DFT (r2SCAN) run on Cu3SbTe4 in I-42m, #121 finished: atomic volume = 27.9 Å3/atom
PBEsol+U run on MnO in Cmc21, #36 (remark: doubtful: it relaxed to a cell whose proportions differ from the given one's by over 8%) finished: atomic volume = 13.3 Å3/atom [experiment: MnO (Fm-3m): volume = 10.99 Å³/atom (diffraction)]
PET-OMAD-S (machine-learned potential) run on SnHgS2 in P3m1, #156 (remark: doubtful: it relaxed to a cell whose proportions differ from the given one's by over 8%) finished: atomic volume = 26.2 Å3/atom
DFT (r2SCAN) run on Ba2InTaO6 in Fm-3m finished: atomic volume = 14.3 Å3/atom